According to sX-LDA, a (100)-oriented surface of In2Ga2S5Se (space group C2) (18.6 Å film) (remark: doubtful: the cells may differ in a second way, such as a distortion that only some of them made, so their differences needn't come from the stated change) has an ionization potential of 6.73 eV. According to DFT (LDA), a free-standing 2D crystal of platinum disulphide (space group Pbca) (4 layers) has an ionization potential of 5.48 eV. At the DFT (r2SCAN) level, a (110)-oriented surface of InMnI3 (space group C2/m) (8.5 Å film) (remark: not the ground state) shows an ionization potential of 5.98 eV. According to DFT (PBEsol), the (110) surface of zircon-type ScVO4 (space group I41/amd) (4.8 Å film) has an ionization potential of 7.79 eV. At the DFT (r2SCAN) level, the (110) surface of SnSiGe2 (space group Imm2) (7.8 Å film, hydrogen-capped) shows an ionization potential of 4.98 eV. At the WC level, the (100) surface of LiAgSO4 (space group I-4) (7.6 Å film) shows an ionization potential of 6.51 eV. At the DFT (PBEsol) level, a (110) thin film of Al2SbBi (about 9 Å thick) shows an ionization potential of 4.62 eV. At the DFT (r2SCAN) level, the (010) surface of BeZnS2 (space group Pmc21) (18.8 Å film) shows an ionization potential of 6.25 eV. According to DFT (LDA), a free-standing 2D crystal of ordered AgBr0.5I0.5 (space group P6_3mc) (3 layers) (remark: doubtful) has an ionization potential of 6.24 eV. According to HSE06@PBE, a (10-10)-oriented surface of wurtzite cadmium(II) selenide (space group P6_3mc) (3.7 Å film) has an ionization potential of 6.18 eV. As measured, CdSe (P63mc) has an ionisation energy of 6.62 eV (photoemission). According to hybrid DFT (HSE06), a (100)-oriented surface of BaVAs2O8 (space group C2/m) (8.2 Å film) has an ionization potential of 7.43 eV. At the DFT (PBEsol) level, a (10-10)-oriented surface of beta-Na2ThF6 (15.6 Å film) shows an ionization potential of 7.85 eV.